niobium monoxide (NbO) (Pm-3m) / r2SCAN / elastic shear modulus: 157 GPa / Young's modulus of elasticity: 393 GPa
IrPt3Sn4 (P-3m1) / r2SCAN / elastic shear modulus: 52 GPa / Young's modulus of elasticity: 141 GPa
CdSn4Se5 (P3m1) / r²SCAN+rVV10 / elastic shear modulus: 17 GPa / Young's modulus of elasticity: 45 GPa
Ti2Ga5Ge (Cmmm) / r2SCAN / elastic shear modulus: 83 GPa / Young's modulus of elasticity: 200 GPa
FeGaAlSe4 (I-4) / r2SCAN / elastic shear modulus: 25 GPa / Young's modulus of elasticity: 62 GPa
SnGe6 (R-3) / r²SCAN+rVV10 / elastic shear modulus: 48 GPa / Young's modulus of elasticity: 117 GPa
Ge3SeS2 (Pnma) / r²SCAN+rVV10 / elastic shear modulus: 21 GPa / Young's modulus of elasticity: 51 GPa
TaVMo2B4 (Pm) / r2SCAN / elastic shear modulus: 216 GPa / Young's modulus of elasticity: 524 GPa
Nb2O5 (P21/c) / r2SCAN / elastic shear modulus: 61 GPa / Young's modulus of elasticity: 159 GPa; vs expt.: Nb2O5 (P2/m): shear modulus 58.5 GPa (polycrystal, 295 K, sonic resonance); Nb2O5 (phase not stated): Young's modulus 180 GPa (298 K)
KBa3Sn2TaO10 (P4/nmm) / r2SCAN / elastic shear modulus: 67 GPa / Young's modulus of elasticity: 171 GPa
Cs2InAlF6 (Fm-3m) / r2SCAN / elastic shear modulus: 15 GPa / Young's modulus of elasticity: 41 GPa
FeAsO3 (C2/m) / r²SCAN+U / elastic shear modulus: 7 GPa / Young's modulus of elasticity: 20 GPa
GdYAl2O6 (Pmn2_1) / r2SCAN / elastic shear modulus: 124 GPa / Young's modulus of elasticity: 309 GPa
Ag2Te2S (C2/m) / r²SCAN+rVV10 / elastic shear modulus: 8 GPa / Young's modulus of elasticity: 22 GPa
Ca3Pb3Bi6Te16 (C2/m) / r²SCAN+rVV10 / elastic shear modulus: 18 GPa / Young's modulus of elasticity: 47 GPa
NiPd4 (I4/m) / r2SCAN / elastic shear modulus: 55 GPa / Young's modulus of elasticity: 150 GPa